{"compound": "alpha-quartz SiO2", "space_group": "P3221", "system": "(0001) surface, 9.1 Å film", "method": "GGA-PBEsol", "conduction band minimum below the vacuum level [eV]": 4.66, "measured": "SiO2 (phase not stated): electron affinity = 0.9 eV"}
{"compound": "Cd3SeS2", "space_group": "Imm2", "system": "(100) surface, 4.2 Å film", "method": "GGA-PBEsol", "E_surf [J/m2]": 0.33}
{"compound": "Hf3Se5S", "space_group": "P31m", "system": "two-dimensional (2D) nanosheet, 1 layer", "method": "PBE0@PBE", "calculated min. direct gap [eV]": 3.169}
{"compound": "Bi-I(0001) surface", "system": "19.2 Å film", "method": "LDA", "calculated VBM–CBM gap [eV]": 0.00, "measured": "bulk Bi (R-3m): smallest direct gap = 0.01 eV (semimetal, gap at L point, approximate)"}
{"compound": "Zr2CN", "space_group": "R-3m", "system": "S_N, 1 in 7", "method": "GGA-PBEsol", "DOS within ~0.4 eV of EF [states/eV per atom]": 0.264}
{"compound": "Nb2CN", "space_group": "P-3m1", "system": "under +2% of biaxial strain in the (0001) plane", "method": "WC", "DOS within ~0.4 eV of EF [states/eV per atom]": 0.423}
{"compound": "NiAs-type CrTe(10-10) surface", "space_group": "P63/mmc", "system": "14.0 Å film", "method": "GGA-PBE", "remark": "doubtful: it includes the strain energy of another functional's geometry", "E_surf [J/m2]": 0.40}
{"compound": "Ga3P2Sb(11-20) surface", "space_group": "P3m1", "system": "7.9 Å film", "method": "HSE", "ionization potential (IP) [eV]": 5.33}
{"compound": "TiBrCl", "space_group": "P4/nmm", "system": "V_Ti^{×}, 24-atom cell", "method": "LDA", "mean outward relaxation of the nearest neighbours around the defect [Å]": 0.173, "maximum host-atom displacement [Å]": 0.239}
{"compound": "Sr3CrN3(0001) surface", "space_group": "P63/m", "system": "10.5 Å film", "method": "r²SCAN", "remark": "doubtful", "conduction band minimum below the vacuum level [eV]": 2.16}
{"compound": "ordered InTe0.5S0.5", "system": "two-dimensional (2D) nanosheet", "method": "GGA-PBEsol", "remark": "doubtful: it includes the strain energy of another functional's geometry", "enthalpy of mixing from the two-dimensional end members InS and InTe of the same structure type [meV per atom]": 5.409}
{"compound": "zinc-blende ZnS", "space_group": "F-43m", "system": "(110) surface, 9.5 Å film", "method": "LDA", "calculated VBM–CBM gap [eV]": 2.34, "measured": "bulk ZnS (zinc blende, F-43m): band gap = 3.7 eV"}
{"compound": "Sc4InN5", "space_group": "I4/mmm", "system": "(110) surface, 9.1 Å film", "method": "revPBE", "conduction band minimum below the vacuum level [eV]": 2.61}
{"compound": "MgZn4SeTe4(100) surface", "space_group": "Imm2", "system": "6.5 Å film", "method": "GGA-PBE", "ionization potential (IP) [eV]": 5.26}
{"compound": "ordered In0.5Ga0.5S(100) surface", "space_group": "Pmn21", "system": "3.8 Å film", "method": "GGA-PBE", "remark": "doubtful: it includes the strain energy of another functional's geometry", "E_surf [J/m2]": 0.14}
{"compound": "4H-SiC", "space_group": "P63mc", "system": "(10-10) surface, 10.7 Å film, hydrogen-capped", "method": "GGA-PBEsol", "ionization potential (IP) [eV]": 4.97}
{"compound": "Sn3SeTe2(010) surface", "space_group": "C2/m", "system": "6.6 Å film", "method": "r²SCAN", "average nearest-neighbor distance ⟨dNN⟩ [Å]": 2.977, "film thickness measured between the outermost atomic centers [Å]": 4.348, "smallest interatomic separation [Å]": 2.797}
{"compound": "B4 MgO(10-10) surface", "system": "8.6 Å film", "method": "GGA-PBEsol", "average nearest-neighbor distance ⟨dNN⟩ [Å]": 1.921, "film thickness measured between the outermost atomic centers [Å]": 6.531, "smallest interatomic separation [Å]": 1.886}
{"compound": "TiCuAl4", "space_group": "I4/mmm", "method": "GGA-PBEsol", "modulus of rigidity (Hill average) [GPa]": 43.64, "E_VRH [GPa]": 111.3, "elastic constant C11 [GPa]": 99.88, "elastic constant C12 [GPa]": 74.09, "elastic constant C13 [GPa]": 55.75, "elastic constant C33 [GPa]": 186.3}
{"compound": "2H-AlP(10-10) surface", "system": "13.4 Å film", "method": "HSE06@PBE", "ionization potential (IP) [eV]": 6.17}
{"compound": "ordered Mg0.2Zn0.8O", "space_group": "I-4m2", "method": "GGA-PBE", "cell parameter a [Å]": 3.278, "lattice parameter c [Å]": 22.98}
{"compound": "Fe3Co2Ni", "space_group": "Cmmm", "method": "GGA-PBE", "magnetic moment per atom [μB/atom]": 2.05}
{"compound": "NiAs-type PtBi(11-20) surface", "system": "8.7 Å film", "method": "GGA-PBE", "DOS within ~0.2 eV of EF [states/eV per atom]": 0.515}
{"compound": "MgGeO3", "space_group": "C2/m", "method": "HSE06@PBE", "calculated min. direct gap [eV]": 3.977, "measured": "MgGeO3 (Pbca): optical gap = 5.68 eV (polycrystal, 295 K, diffuse reflectance)"}